Simulation summary

orthorhombic Ga4Ca3O9 (space group Cmm2) by HSE06 -> mean atomic volume 13.4 Å³ per atom [experiment: volume = 13.39 Å³/atom (diffraction)]
tetragonal Ti4MgN5 (space group I4/m) by r²SCAN, quasi-harmonic to first order -> mean linear thermal expansion coefficient at 300 K from r2SCAN 7.8 ppm/°C, mean αL (r²SCAN, 300–1000 K) 9.6 ppm/°C, thermodynamic Gruneisen parameter γth at T = 300 K from the r2SCAN meta-GGA 1.93, αV BT (300 K, r²SCAN) 6.15 MPa/K
tetragonal ZnRhSc (space group I4mm) by r2SCAN -> E_f -0.70 eV atom⁻¹
(130)-oriented orthorhombic CdCa2P2 surface (space group Cmc21) by r²SCAN+rVV10 -> E_vac − E_CBM (semilocal DFT) 1.92 eV, semi-local DFT ionization potential (IP) 3.50 eV
HfZr4TiSi4 (space group P4/m), (100) surface by r2SCAN -> workfunction 3.64 eV
GaAlTe3 (space group Cc) by r²SCAN+rVV10 -> mean atomic volume 31.4 Å³ per atom
YSb3Te6 (space group P21/m) by r2SCAN -> E_f -0.49 eV atom⁻¹
triclinic Al31Ba16TlO64 (space group P1) by r2SCAN -> magnetization M 0.00 Bohr magnetons per atom
BiGaO3 (space group Pcca), (001) surface by r²SCAN+rVV10 -> semi-local DFT ionization potential (IP) 6.58 eV, E_vac − E_CBM (semilocal DFT) 4.20 eV
CsMgF3 (space group Pm-3m), (110) surface by r2SCAN -> E_surf 0.45 J/m²
Cd2ZnSe2S (space group Cmc21) by the study of doping limits (r²SCAN, against HSE06's band edges) -> upper limit of the Fermi level under n-type doping, measured down from the CBM -0.64 eV, p-type doping limit above the VBM -0.29 eV
(0001)-oriented trigonal Au2Pt surface (space group P-3m1) by the study of adsorption in HSE06 (starting from r²SCAN's structures) -> hybrid-DFT (HSE06) adsorption energy for *H 0.08 eV, HSE06 adsorption energy of CO -0.32 eV, ΔE_ads(H) − ΔE_ads(CO) (HSE06) 0.40 eV
(001)-oriented tetragonal ScPrGe surface (space group I4/mmm) by r2SCAN -> workfunction 2.39 eV
cubic SnZr3O8 (space group P-43m) by DD-RSH-CAM with spin-orbit coupling -> calculated DD-RSH-CAM minimum direct gap minus fundamental gap 0.04 eV
tetragonal Rh4Ru3 (space group I4/mmm) by r2SCAN -> mean atomic volume 13.6 Å³ per atom
(10-10)-oriented hexagonal Al3LuC3 surface (space group P63/mmc) by r2SCAN -> IP 3.92 eV
(100)-oriented orthorhombic HgMg4S5 surface (space group Cmc21) by band alignment in G0W0 (on r²SCAN's bands) -> G0W0 ionization potential of the most stable surface 7.69 eV, electron affinity χ at the G_0W_0 level 3.69 eV
Ge4TeSe3 (space group Pmn21), P on Te's site by the study of a defect (r²SCAN+rVV10, against HSE06's band edges) -> defect formation energy at mid-gap under the most favorable growth conditions 0.19 eV, formation energy of the defect on its preferred site (Fermi level at midgap, most favourable chemical potentials) 0.19 eV
Cd4BeTe5 (space group I-4) by an optimally tuned hybrid (PBE-based, with a spin-orbit correction) -> offset of the lowest direct gap above the band gap, calculated with the optimally tuned hybrid 0.00 eV
rhombohedral YCa3Te4 (space group R-3m) by r²SCAN+rVV10 -> bulk modulus 47 GPa
CaMoO3 (space group Pnma), (110) surface by PBEsol (remark: perhaps lowered by a distortion) -> E_surf 1.39 J/m²
tetragonal SnGa2ZnAs4 (space group I-42m) by HSE06 -> calculated energy gap 1.03 eV
tetragonal Pd3As (space group I-4) by r2SCAN -> bulk modulus 164 GPa
La3Pd20Si6 (space group Fm-3m), interstitial H by r2SCAN -> Eb of one added H atom -0.07 eV, effective volume of one added hydrogen atom 3.0 Å³, change in total magnetic moment of the cell on adding one H atom 0.00 μB